Computed values

When SrNb2C2 in P2/m (-1% biaxial strain in the (001) plane) is calculated with PBEsol, the density of states within about 0.2 eV of the Fermi level is 0.618 states/eV per atom, the energy relative to the unstrained cell is 2.043 meV/atom and the mean in-plane stress, positive in tension is -1.706 GPa.
We ran LDA on TaWS2Se2 in P3m1 and found that its density of states within about 0.2 eV of the Fermi level is 0.429 states/eV per atom.
When Bi3V3N8 in Pm (-0.8% strain applied along the [100] axis) is calculated with PBE, the longest distance from Bi to its first shell of neighbours is 2.310 Å and the mean transverse strain is 0.162 %.
When wurtzite boron arsenide in P6_3mc (+2.4% (0001) biaxial strain, out-of-plane dimension fixed) is calculated with HSE06@PBE, the calculated smallest direct gap is 2.411 eV. Experiment gives unstrained BAs (zinc blende, F-43m) a smallest direct gap of 4.12 eV (300 K, spectroscopic ellipsometry).
When ZrPtAs2Cl2 in P2/m is calculated with PBE+D3(BJ), the calculated band gap is 0.0 eV.
We ran rigid-ion Morse (force field) on SrSc2TiO6 in Imm2 (remark: without LO-TO splitting) and found that its top optical phonon is 829 cm-1.
When MnTa2NbO8 in Imm2 is calculated with optB88-vdW (remark: not the ground state), the density of states within about 0.4 eV of the Fermi level is 0.260 states/eV per atom, the spin polarisation near the Fermi level is -43.86 % and the largest spin moment on one atom is 4.169 μB.
We ran AM05 on a 2D sheet of Sn2S3Se and found that its calculated smallest direct gap is 1.206 eV.
When NaCl-type tin monoselenide is calculated with r²SCAN, the longitudinal speed of sound in a polycrystal is 4.010 km/s, the transverse speed of sound in a polycrystal is 2.315 km/s and the elastic Debye temperature is 254.4 K. Experimentally, SnSe (Pnma) has a transverse speed of sound of 1250 m/s (ultrasonic pulse echo) and a Debye temperature of 189 K (polycrystal, calorimetric, T^3 term of the low-temperature heat capacity). Experimentally, SnSe (α, Pnma) has a longitudinal speed of sound of 2717 m/s.
We ran SevenNet-l3i5 (machine-learned potential) on Te2MoO9 in Cmmm and found that its shear modulus (Hill average) is 97.33 GPa and its Young's modulus (Hill average) is 234.6 GPa.
We ran PET-OMat-S (machine-learned potential) on NbW5IrPt in Pmm2 and found that its energy of formation is -0.1 eV/atom.
We ran LDA on WVS4 in P-3m1 (ε_biax = +2% in the (0001) plane) and found that its net moment is 0.0 μB/atom.